First-principles data

| compound | space group | method | volume [Å³ per atom] | lab value |
|---|---|---|---|---|
| Na<sub>2</sub>SnI<sub>4</sub> | Cmmm | LDA | 34.5 | - |
| NbTi<sub>2</sub>Te<sub>5</sub>Se | Cm | r2SCAN+rVV10 | 27.2 | - |
| MoNi<sub>2</sub>Si<sub>3</sub> | R3m | PBEsol | 13.5 | - |
| Ag<sub>3</sub>Sc<sub>2</sub>AlO<sub>6</sub> | C2/m | r2SCAN | 12.8 | - |
| V<sub>3</sub>B<sub>2</sub> | P4/mbm | r2SCAN | 9.8 | volume = 10.02 Å³/atom (diffraction) |
| MgPt5Pd2 | I4/mmm | SevenNet-0 (machine-learned potential) | 15.7 | - |
| BaRh<sub>2</sub>Si<sub>2</sub> | P2<sub>1</sub>/c | PBEsol | 20.0 | - |
| MgPt<sub>2</sub>Ga | P6<sub>3</sub>/mmc | PET-OMat-S (machine-learned potential) | 17.1 | - |